Compound	Space group	Case	Method	Remark	Result	measured
Ca2Y6SbSe7	Fm-3m	-	DFT-r2SCAN	-	energy of formation -2.0 eV/atom	-
ordered Ga₀.₂Al₀.₈	R3̄m	-	r2SCAN, from the Fermi surface	-	mean plasma frequency 11.26 eV	-
SnO₂	Pbca	-	DFT-r2SCAN	-	volume 13 Å³/atom	SnO2 (P42/mnm): volume 11.92 Å³/atom (diffraction)
ordered CdTe₀.₂₅Se₀.₇₅	Pmm2	(010) surface plane	r2SCAN+rVV10	-	surface energy 0.4 J/m2	-
WH₂	P6₃mc	(112̄0) surface plane	DFT-r2SCAN	-	surface energy 0.8 J/m2	-
In₂GeS	Pna2₁	-	DFT-HSE06	-	volume 28 Å³/atom	-
andalusite-type Al₂GeO₅	-	-	DFT-HSE06	-	calculated least direct gap 5.74 eV; density 3.80 g/cm³; energy above competing phases 9 meV/atom	-
RuAsSe	P21/c	(100) surface	r2SCAN+rVV10	-	surface energy 1.1 J/m2	-
SrLaTiTaO4N2	P21	-	DFT-HSE06	-	static permittivity 100	-
CuLiSb	F4̄3m	-	DFT-PBEsol	-	resistivity at 300 K of a square wire 8 nm wide, with spin-orbit coupling 19.9 μΩ cm	-
Sr₂SiC₄N₈	I4̄2m	-	r2SCANh	without LO-TO splitting	top optical phonon 2206 cm-1	-
NbMg₂B₆	P6/mmm	-	isotropic Eliashberg theory in r2SCAN	-	superconducting temperature by isotropic Eliashberg theory 2.3 K	-
ordered In₀.₅Ga₁.₅O₃	Cm	-	DFT-HSE06	-	calculated least direct gap 3.76 eV; calculated band gap with spin-orbit coupling 3.72 eV; density 6.11 g/cm³; energy above competing phases 23 meV/atom	In0.5Ga1.5O3 (alloy): band gap 4.55 eV (PLD film); In0.5Ga1.5O3 (alloy, monoclinic beta-Ga2O3 type (dominant), C2/m): band gap 4.55 eV (film)
SrNi2Ge	Pmmn	-	DFT-r2SCAN	-	net moment 0.0 μB/atom	-
AgSr₂Sb	Fm3̄m	(321) surface plane	r2SCAN+rVV10	-	surface energy 0.7 J/m2	-
SnGa₂ZnN₄	I4̄	(100) surface plane	DFT-r2SCAN	-	ionization energy 4.9 eV	-
CrTaO4	Cmmm	-	r2SCAN+U	-	density 7.57 g/cm³; energy above competing phases 24 meV/atom	-
CdAs	Pbca	-	DFT-r2SCAN	-	volume 24 Å³/atom	-
Os₄Re₄Ge₃Si₁₀	C2/c	(211̄) surface plane	DFT-r2SCAN	-	surface energy 2.1 J/m2	-
Ca2BiNbO6	P21/c	(011) surface	DFT-r2SCAN	-	surface energy 0.7 J/m2	-
Ga₇Ni₂Co	I4/mmm	spin-orbit: if heavy	r2SCAN with the coupling to phonons	-	Sommerfeld coefficient γ in r2SCAN, with any correction for spin-orbit coupling 19.12 mJ/(mol K²)	-
GeSeS	I2₁2₁2₁	(100) surface plane	DFT-r2SCAN	-	surface energy 0.4 J/m2	-
ZnAuPd₂	P4/mmm	-	DFT-r2SCAN	-	phonon-limited resistivity at 300 K along the best direction in r2SCAN 3.24 μΩ cm; ratio of the highest to the lowest resistivity by direction in r2SCAN 1.23; phonon-limited resistivity at 77 K by Ziman's formula in r2SCAN 0.65 μΩ cm; rise of the phonon-limited resistivity with temperature at 300 K in r2SCAN 0.350 % per K; Drude lifetime of the electrons at 300 K 34.0 fs; plasma energy in r2SCAN 6.45 eV	-
PdNiS₃	P2₁/m	-	r2SCAN+rVV10	-	volume 19 Å³/atom	-